DFT results

crystal; symmetry; case; method; remark; top optical phonon [cm-1]; measured
tetragonal Rh3Cu; P4/mmm; -; DFT (PBEsol); without LO-TO splitting; 260; -
orthorhombic Al2In2PAsSb2; Fmm2; +1% uniaxial strain along [100]; DFT (PBEsol); without LO-TO splitting; 356; -
tetragonal InPdAu6; I4/mmm; -; DFT (r2SCAN); without LO-TO splitting; 151; -
monoclinic Ca2Sn3O8; C2/m; +1% uniaxial strain along [010]; DFT (PBEsol); without LO-TO splitting; 605; -
In2N; P63mc; on the lattice of Sc2N; PET-OMAD-S (machine-learned potential); without LO-TO splitting; 333; -
orthorhombic Ge2Sn5Si; Cmm2; -3% biaxial strain in the (001) plane; GFN1-xTB (tight binding); "doubtful: it relaxed to a cell whose proportions differ from the given one's by over 8%; without LO-TO splitting"; 395; -
trigonal Mg2Cd2S3Se; P3m1; -; hybrid DFT (HSE06); without LO-TO splitting; 369; -
Ti6CuPd; Pm-3; -; DFT (PBEsol); without LO-TO splitting; 297; -
monoclinic Na2SnCd2Te4; C2/m; -; DFT (PBEsol); without LO-TO splitting; 163; -
orthorhombic NiSi; Pmmn; -; DFT (PBEsol); without LO-TO splitting; 364; NiSi (Pnma): highest zone-centre phonon 398 cm⁻¹ (film, Raman scattering at room temperature)
hexagonal La2O3; P-3m1; +5.4% shear strain between [1-100] and [0001]; DFT (r2SCAN); without LO-TO splitting; 447; unstrained La2O3 (P-3m1): highest zone-centre phonon 408 cm⁻¹ (single crystal, Raman spectroscopy)
rhombohedral TaMo2CrO6; R3; -; DFT (r2SCAN); "doubtful; without LO-TO splitting"; 635; -